First-principles data

Experimentally, MgMoO4 (C2/m) has an optical gap of 4.97 eV (the energy at which the edge's Urbach tails converge, from 100 to 500 K, by optical absorption, on a single crystal). S substituting for O (2-fold site) in MgMoO4 (C2/c) (1 in 24) was studied in HSE06+D3(BJ), where its calculated largest gap near E_F equals 3.453 eV and its calculated gap between the highest occupied and lowest unoccupied levels equals 3.453 eV.

Within r²SCAN, Sn replacing Ge (SnGe) (next to 6 Ni and 3 Pd) in PdNiGe (P31m, no. 157) (1 in 9) is found to have a cell parameter a of 6.230 Å, a unit cell dimension c of 3.659 Å, an average nearest-neighbor distance at the 9-coordinate dopant site of 2.544 Å and a per-atom volume change ΔV/V_0 of 2.212 %.

BaCoTe2O8 (C2/m, no. 12) was studied in PBEsol+SOC, where its maximum site-projected spin moment equals 2.574 μB and its maximum absolute local orbital moment equals 0.134 μB.

Within GGA-PBEsol, Ag replacing Ni (AgNi) in ZrNi2Si2 (I4/mmm, no. 139) (1 in 10) is found to have a N(E) within ~0.4 eV of E_F of 0.558 states/eV per atom.

Within GGA-PBEsol, the (010) surface of La3Co2Ga3 (C2/m) (8.7 Å film) is found to have an E_surf of 1.42 J/m2.

Within GGA-PBEsol, Cr5Al (Cmmm) (remark: doubtful; without LO-TO splitting) is found to have a maximum zone-center phonon frequency (no LO-TO splitting) of 446 1/cm.

Al2SbBi (I-42d, no. 122) was studied in GGA-PBEsol, where its calculated smallest direct gap equals 0.552 eV.

Within GGA-PBEsol, Ba replacing La (BaLa) in Ca3LaPd4 (P4/mmm, no. 123) (1 in 4) (remark: doubtful) is found to have a N(E) within ~0.4 eV of E_F of 0.355 states/eV per atom.

Within r²SCAN, Nb substituting for Ta in AlB2-type TaB2 (P6/mmm) (1 in 8) is found to have a ΔE_sub of -0.33 eV.

A neutral vacancy on the Cu sublattice (VCu) in Cs2RbK2CuSb2 (R-3m, no. 166) (32-atom cell) was studied in vdW-DF2, where its total magnetization of the cell equals 0.989 μB and its maximum site-projected spin moment equals 0.122 μB.

Cu replacing vanadium (Cu_V) in zircon-type lanthanum vanadate (1 in 6) was studied in r2SCAN+D3(BJ), where its total magnetization of the cell equals 4 μB and its maximum site-projected spin moment equals 1.158 μB.

In the lab, SrSnO3 (Pnma) shows an ionisation energy of 8.024 eV (film, 11 nm, in situ UPS). Within HISS, strontium stannate (11-20) (R-3c, no. 167) (11.5 Å film) is found to have an ionization energy of 7.83 eV.

Pt replacing Si (PtSi) in wurtzite-stannite Cu2CdSiS4 (1 in 4) was studied in HSE, where its ΔE_sub equals 3.58 eV.

Within optB86b-vdW, neutral antisite La on the Ru sublattice (LaRu) in LaNiRuGe2 (I-4m2, no. 119) (25-atom cell) is found to have a N(E) within ~0.4 eV of E_F of 0.569 states/eV per atom.

Sn3Si2CGe4 (C2) was studied in GFN1-xTB (tight binding), where its V/N equals 22.2 Å3/atom.

Within GGA-PBEsol, V5Cr4Ni (P4/mmm, no. 123) is found to have a bulk modulus K of 235 GPa.

MoIr2Co (100) (I4/mmm, no. 139) (7.6 Å film) was studied in HSE, where its N(E) within ~0.2 eV of E_F equals 0.564 states/eV per atom, its electron spin polarization in an energy window around E_F equals -10.18 % and its maximum site-projected spin moment equals 2.200 μB.

Within optB86b-vdW, hafnium tritelluride (P21/m, no. 11) is found to have a N(E) within ~0.4 eV of E_F of 0.358 states/eV per atom.

P substituting for S (site 1 of 3) in MoSTe (P3m1) (1 in 12) was studied in rVV10, where its ΔE_sub equals 1.24 eV.

Within r2SCAN+SOC, a neutral vacancy on the Ca sublattice (VCa) in CaMg2La (Fm-3m, no. 225) (32-atom cell) is found to have a N(E) within ~0.4 eV of E_F of 0.847 states/eV per atom.

Ca4AuAgN2 (Amm2) was studied in GGA-PBEsol, where its lowest q = 0 optical phonon frequency ν_opt (minus sign if imaginary) equals 47.74 1/cm.

SrAgTeF (100) (P4/nmm, no. 129) (8.6 Å film) was studied in HISS, where its calculated smallest direct gap equals 1.763 eV.

Neutral antisite Te on the Ti sublattice (TeTi) in MoTiTe4 (P-6m2, no. 187) (24-atom cell, from the pure elements) was studied in DFT-LDA (remark: doubtful: it includes the strain energy of another functional's geometry), where its formation energy E_f equals 2.66 eV.

vacancy-ordered double perovskite rubidium hafnium chloride was studied in HISS, where its calculated largest gap near E_F equals 6.145 eV and its calculated gap between the highest occupied and lowest unoccupied levels equals 6.145 eV.